Within DFT-r2SCAN, V4CN3 (Pm-3m) (-1.2% uniaxial strain along [001]) is found to have a density of states within about 0.2 eV of the Fermi level of 0.724 states/eV per atom and a uniaxial stress, positive in tension of -8.475 GPa.

Pd₃AuCu₄ (Pmm2) ([001] axis strained uniaxially by -1%) was studied in PET-OMat-S (machine-learned potential), where its energy relative to the unstrained cell equals 0.625 meV/atom and its uniaxial stress, positive in tension equals -1.482 GPa.

LiCrNbO₄ (P4₃22) was studied in DFT (LDA) (remark: doubtful: it includes the strain energy of another functional's geometry), where its formation energy equals -2.47 eV per atom.

GeSi7 (R3) was studied in DFT-PBE, where its volume equals 18.8 Å³ per atom.

TiSiS₂ (Pmm2) was studied in rev-vdW-DF2, where its formation energy equals -0.76 eV per atom.

Within r2SCAN+SOC, ordered Zr₀.₂Ti₀.₈N (R3̄m) is found to have a density of states within about 0.2 eV of the Fermi level of 0.406 states/eV per atom.

NiAl (P-6m2) was studied in DFT-r2SCAN, where its density of states within about 0.2 eV of the Fermi level equals 0.356 states/eV per atom and its mean Fermi velocity equals 6.506 10⁵ m/s.

CsPbFBr₂ (P4/mmm) was studied in DFT-PBE, where its computed band gap equals 1.98 eV.

AgAuSn8 (C222) (on the lattice of NiAuSn8) was studied in DFT (LDA), where its mean distance to the nearest neighbour equals 2.786 Å and its mean distance from the Ag site to its 8 nearest neighbours equals 2.805 Å.

Within DFT-r2SCAN, TaNbRe2 (C2/m) is found to have a density of states within about 0.2 eV of the Fermi level of 0.500 states/eV per atom and a mean Fermi velocity of 6.920 10⁵ m/s.

Ta2O5 (Pmmn) was studied in DFT-PBE, where its electron effective mass equals 0.47 electron masses.

KInHf₂Se₆ (Amm2) (at a pressure of 2 GPa) was studied in PET-OMat-S (machine-learned potential) (remark: doubtful: the cell's symmetry or starting geometry may have kept it from a lower structure), where its volume equals 28.2 Å³ per atom.

Within DFT-r2SCAN, HfAl (P4/mmm) is found to have an elastic constant C13 of 85.39 GPa, an elastic constant C33 of 174.0 GPa, an elastic constant C44 of 108.7 GPa, a Poisson's ratio (Hill average) of 0.253, a longitudinal speed of sound in a polycrystal of 4.818 km/s and a transverse speed of sound in a polycrystal of 2.771 km/s.

Within HSE06@PBE, ordered Si₀.₅Ge₀.₅ (Pm) (biaxial ε∥ = -1%, (001) plane) is found to have a computed smallest direct gap of 0.927 eV.

Within r2SCAN+D3(BJ), CdPTe₃ (C2/m) is found to have an electron effective mass of 0.35 electron masses.

CdZnAl₄O₈ (F4̄3m) ([110] axis strained uniaxially by +4.5%) was studied in DFT-PBE, where its electron effective mass equals 0.31 electron masses.

Within DFT-PBEsol, Pb₃Ti₂SnO₉ (Cm) is found to have a volume of 12.8 Å³ per atom.

Measurements on WMoS2Se2 (alloy, P63/mmc) find an optical gap of 1.74 eV (nanostructure, UV-Vis absorbance). Within PBE0@PBE, WMoS₂Se₂ (Cm) (biaxial ε∥ = +0.5%, (100) plane) is found to have a computed band gap of 1.87 eV.

A sheet of In₂SbCl was studied in DFT-r2SCAN (remark: doubtful), where its electron affinity equals 3.96 eV.

Within TPSS, PdSe2 (Pa-3) (-1.5% biaxial strain in the (110) plane) is found to have a density of states within about 0.4 eV of the Fermi level of 0.575 states/eV per atom.

IrRhPt₆ (P6̄m2) was studied in DFT-r2SCAN, where its formation energy equals 0.10 eV per atom.

Within RPBE, InNbC₂ (P6₃mc) (remark: without LO-TO splitting) is found to have a highest zone-center phonon of 802 cm⁻¹.

ScTaO₄ (Cmc2₁) (uniaxial [010] strain of +3%, laterally clamped) was studied in DFT-r2SCAN, where its energy relative to the unstrained cell equals 4.691 meV/atom and its uniaxial stress, positive in tension equals 4.659 GPa.

Within DFT (LDA), ZnBi (Pbca) (+4.5% biaxial strain in the (001) plane) is found to have a density of states within about 0.4 eV of the Fermi level of 0.166 states/eV per atom, an energy relative to the unstrained cell of 25.89 meV/atom and a mean in-plane stress, positive in tension of 3.281 GPa.